Calculated properties

formula; symmetry; case; measured; method; remark; result
tetragonal PtCu2Al; P4/mmm; -; -; MACE-MPA-0 (machine-learned potential); -; bulk modulus K 168 GPa
cubic TaIrCo4; F-43m; -; -; HISS; -; "electronic density of states near the Fermi level (within about 0.2 eV) 0.514 states/eV per atom; spin polarization ratio near the Fermi energy -29.24 %; maximum atom-resolved spin moment 2.009 μ_B"
CsKSe; P4/nmm; -; -; r²SCAN; -; "E_onset (α = 10 μm⁻¹) 3.535 eV; power reflection coefficient at 589 nm 12.21 %; refractive index n (λ = 589 nm) 2.074; imaginary part of the refractive index at 589 nm 0.000; refractive index n (λ = 193 nm) 1.246; imaginary part of the refractive index at 193 nm 1.043"
KLi2AcBi2; P-3m1; -; -; GGA-PBEsol; -; ΔH_f -0.70 eV/atom
tetragonal LaTaO4 (lanthanum orthotantalate); I4_1/amd; -; -; DD-r2SCANH; -; calculated direct band gap 7.301 eV
orthorhombic Ni2CoAgIn2; Amm2; -; -; MACE-MPA-0 (machine-learned potential); -; frequency of the lowest Γ-point optical mode (negative values denote imaginary frequencies) 19.57 cm^-1
rhombohedral Lu6MoO12; -; -; -; r²SCAN; -; atomic volume 12.8 A^3/atom
tetragonal MgSc2Rh; P4/mmm; -; -; MACE-MPA-0 (machine-learned potential); -; "isotropic shear modulus μ (Hill approximation) 24.30 GPa; Hill-averaged Young's modulus 64.80 GPa; single-crystal elastic constant C11 99.35 GPa; single-crystal elastic constant C12 60.95 GPa; single-crystal elastic constant C13 55.73 GPa; single-crystal elastic constant C33 64.44 GPa"
Ga2Al3O8; C2/m; -1.5% uniaxial strain along [100]; -; r²SCAN; -; "electronic density of states near the Fermi level (within about 0.4 eV) 0.375 states/eV per atom; strain energy per atom 1.539 meV/atom; uniaxial tensile stress (negative in compression) -3.241 GPa"
tetragonal CdNbPt2; P4/mmm; -; -; RPA@r2SCAN; -; ΔH_f -0.59 eV/atom
tetragonal CeCu2BiO2Se2; P4mm; -; -; GGA-PBEsol; -; atomic volume 16.8 A^3/atom
Zr3V2C3N2; I4/mmm; -; -; HSE; -; electronic density of states near the Fermi level (within about 0.2 eV) 0.370 states/eV per atom
monoclinic Mg2ZrCrN4; P2/m; -; -; EV93; -; "electronic density of states near the Fermi level (within about 0.2 eV) 0.292 states/eV per atom; spin polarization ratio near the Fermi energy 99.47 %; maximum atom-resolved spin moment 2.233 μ_B"
monoclinic In2Al2BP5; Cm; -; -; B3LYP; -; calculated E_gap 1.95 eV
tetragonal Al4SnGeTe2; I-4; -; -; HSE; -; calculated E_gap 1.53 eV
monoclinic CuAgSc2S3Te; Cm; using the CuAgAl2S3Te cell parameters; -; HSE; -; "calculated direct band gap 1.531 eV; directionally averaged hole effective mass (harmonic mean) 0.726 m0"
tetragonal SrAu2GaAl; I-4m2; using the SrPt2GaAl cell parameters; -; BLYP; -; electronic density of states near the Fermi level (within about 0.2 eV) 0.480 states/eV per atom
tetragonal NiPd5Si3; I-4m2; [100] axis strained uniaxially by -1.5%; -; HSE; -; calculated E_gap 0.00 eV
triclinic C9H8BrNO2; P-1; under 2 GPa; C9H8BrNO2 (P-1): a = 6.979, b = 7.412, c = 9.766 Å (single crystal, 296 K, single-crystal X-ray diffraction, on the paper's own axes); HSE06+D3; -; "unit-cell parameter a 6.652 angstrom; b-axis length 6.674 angstrom; unit-cell parameter c 9.484 angstrom; crystal density 2.043 g/cm3; mean nearest-neighbor separation 1.182 angstrom; minimum first-shell coordination distance d_min of H 1.076 angstrom"
triclinic Ti3Au3Zn3Al2Ga; P-1; P-1 atomic arrangement with 44% mixed pairs; -; r²SCAN; -; "electronic density of states near the Fermi level (within about 0.4 eV) 0.548 states/eV per atom; relative energy vs. the P-1 ordering with 67% heteroatomic pairs -1.789 meV/atom"
CoNi2; Cmcm; -; -; MACE-MPA-0 (machine-learned potential); -; atomic volume 11.0 A^3/atom
rhombohedral LiBi2NbO6; R3; -; -; GGA-PBEsol; without LO-TO splitting; ω_max(Γ) 713 cm^-1
hexagonal V5Ta; P-62m; -; -; GGA-PBEsol; -; ΔH_f 0.30 eV/atom
Sn3Si3C4Ge2; Cm; -; -; MACE-MPA-0 (machine-learned potential); -; ΔH_f 0.44 eV/atom
triclinic PdO2F2; P-1; (100)-plane biaxial strain: +2.4%; -; r2SCAN+D3(BJ); -; "longest center-to-vertex distance in the O coordination polyhedron 1.290 angstrom; strain along the (100) plane normal -2.946 %"
tetragonal Ta4CoP; P4/mcc; -; -; LAK; -; electronic density of states near the Fermi level (within about 0.4 eV) 0.582 states/eV per atom
LaNiSb; P63/mmc; -; -; r²SCAN; -; ΔH_f -0.98 eV/atom
F; R-3m; -; -; DD-RSH-CAM; -; calculated E_gap 14.15 eV
tetragonal CuScTe2; P-4m2; -; -; rev-vdW-DF2; without LO-TO splitting; ω_max(Γ) 267 cm^-1
MgCdTe2; Cm; Cm order with 54% unlike pairs; -; HSE; -; calculated E_gap 2.28 eV
cubic NiFe; Pm-3m; -; -; PET-OMat-S (machine-learned potential); -; ΔH_f 0.08 eV/atom
monoclinic Sc2Zr3Co2; C2/m; under 1.5 GPa; -; HSE; -; calculated E_gap 0.00 eV